DFT results

Formula  Symmetry  Case  Theory  Remark  Result  lab value
CuAu-ordered InGaP2  -  (001) biaxial strain, ε = +1.5%  GFN1-xTB (tight binding)  -  energy relative to the unstrained cell 3.106 meV/atom; mean in-plane stress, positive in tension 1.367 GPa  -
rhombohedral Ru3Pb2Se2  R-3m  -  DFT (r2SCAN)  -  volume 19.8 Å³/atom  -
trigonal Ge2Y2Te5  P-3m1  -  DFT-PBEsol  doubtful: it includes the strain energy of another functional's geometry  formation energy -0.74 eV/atom  -
6H-ZnS  P63mc  -4.5% biaxial strain in the (0001) plane  HSE06@PBE  -  calculated band gap 3.16 eV  unstrained ZnS (6H, P63mc): band gap 3.84 eV
MnSbS2Br  C2/m  spins alternating (001) planes  DFT-PBEsol  -  net magnetic moment 0.00 μB/atom  -
Hf3CN2  I4/mmm  -  r2SCAN+rVV10  doubtful: it includes the strain energy of another functional's geometry  formation energy -1.83 eV/atom  -
trigonal Ta4NiS8  P-3m1  -  PBE+D3(BJ)  -  density of states within about 0.4 eV of the Fermi level 0.561 states/eV per atom  -
tetragonal GeSiS4  I-4  -  WC  -  calculated smallest direct gap 2.535 eV  -
orthorhombic Pb3CdTe4  Imma  -  DFT (r2SCAN)  -  lattice constant a 6.467 Å; lattice constant b 6.477 Å; lattice constant c 25.45 Å; density 7.752 g/cm³; mean distance to the nearest neighbour 3.098 Å  -
trigonal Bi3Sb3Se4S2  P3m1  P = 1.5 GPa  rev-vdW-DF2  -  density of states within about 0.4 eV of the Fermi level 0.170 states/eV per atom  -
cubic Au3Cd  Pm-3m  P = 12 GPa  PET-OMAD-S (machine-learned potential)  -  volume 16.2 Å³/atom  Au3Cd (P4/mmm) at ambient pressure: volume 17.46 Å³/atom (diffraction)
orthorhombic Cu2NiSn  Amm2  (001) biaxial strain, ε = -1%  SevenNet-0 (machine-learned potential)  -  volume 13.7 Å³/atom  unstrained Cu2NiSn (Fm-3m): volume 13.26 Å³/atom (diffraction)
orthorhombic Mg6SeTe5  Cmmm  -  DFT (LDA)  doubtful: the gap is so narrow that the bands may be inverted  hole mass (harmonic mean over directions) 0.457 m_e  -
rhombohedral Zn2InAl3O8  R-3m  +2.4% shear deformation between [1-100] and [0001]  DFT-PBEsol  -  mean distance to the nearest neighbour 1.944 Å; shortest distance from O to its first shell of neighbours 1.914 Å; longest distance from O to its first shell of neighbours 2.137 Å  -
trigonal Mg3Cd3SeTe5  P3m1  +3% shear deformation between [11-20] and [1-100]  DFT-PBE  -  calculated smallest direct gap 1.090 eV  -
Mo4S3Se5  P3m1  -  DFT (r2SCAN)  -  calculated band gap 0.67 eV  -
cubic ZnMgFeH6  F-43m  -  DFT-PBE  -  mean electron effective mass 0.90 m_e  -
monoclinic SnSi7  Cm  in the unit cell of GeSi7  DFT-PBEsol  doubtful: the gap is so narrow that the bands may be crossed or inverted  calculated band gap 0.04 eV  -
tetragonal SnZr2CGe2  I-4m2  -4.5% biaxial strain parallel to (001), zero out-of-plane strain  LAK  -  density of states within about 0.2 eV of the Fermi level 0.376 states/eV per atom; energy relative to the unstrained cell 58.65 meV/atom; mean in-plane stress, positive in tension -9.049 GPa  -
monoclinic Ge4S2SeTe  Pm  +2% biaxial strain parallel to (001), zero out-of-plane strain  GLLB-SC  -  mean electron effective mass 0.27 m_e  -
trigonal K2As2SnS6  P-3  +1.5% [11-20] uniaxial strain, lateral dimensions fixed  DFT-PBEsol  -  energy relative to the unstrained cell 1.094 meV/atom; uniaxial stress, positive in tension 1.061 GPa  -
Ta3AlC2  P63/mmc  -  DFT-PBEsol  -  density of states within about 0.4 eV of the Fermi level 0.195 states/eV per atom  -
orthorhombic TaW2N3  Amm2  -  MACE-MPA-0 (machine-learned potential)  without LO-TO splitting  highest zone-center phonon frequency 520 cm-1  -
orthorhombic WMoO6  Cmm2  -  DFT-PBE  -  volume 14.4 Å³/atom  -
cubic GeTiO3  Pm-3m  -  TPSS  -  mean electron effective mass 0.28 m_e  -
rhombohedral ScInAl2Se6  R3  -  DFT-PBEsol  -  elastic constant C13 49.54 GPa; elastic constant C33 116.1 GPa; elastic constant C44 30.09 GPa; Poisson's ratio (Hill average) 0.317; longitudinal speed of sound in a polycrystal 4.718 km/s; transverse speed of sound in a polycrystal 2.440 km/s  -
orthorhombic VNbO4  Cmmm  +3% [010] uniaxial strain, lateral dimensions fixed  DFT-PBE  -  density of states within about 0.2 eV of the Fermi level 0.534 states/eV per atom; spin polarisation near the Fermi level 84.24 %; largest spin moment on one atom 1.640 μB; energy relative to the unstrained cell 9.726 meV/atom; uniaxial stress, positive in tension 9.219 GPa  -
Pd6GeSi2  P-6  +2% uniaxial strain along [0001]  SCAN  -  energy relative to the unstrained cell 1.237 meV/atom; uniaxial stress, positive in tension 1.536 GPa  -
hexagonal Li6CuAl  P-6m2  -  PET-OMAD-S (machine-learned potential)  -  volume 16.1 Å³/atom  -
rhombohedral TlAlSSe  R3m  in the unit cell of TlGaSSe  DFT-PBEsol  -  mean distance to the nearest neighbour 2.679 Å; mean distance from the Al site to its 6 nearest neighbours 2.526 Å  -
Mn5Si3  P63/mcm  +2% uniaxial strain along [11-20]  DFT (LDA)  -  density of states within about 0.4 eV of the Fermi level 1.120 states/eV per atom; energy relative to the unstrained cell 5.220 meV/atom; uniaxial stress, positive in tension 8.002 GPa  -
orthorhombic InB3N4  Pmm2  -  DFT (r2SCAN)  -  density of states within about 0.2 eV of the Fermi level 0.112 states/eV per atom  -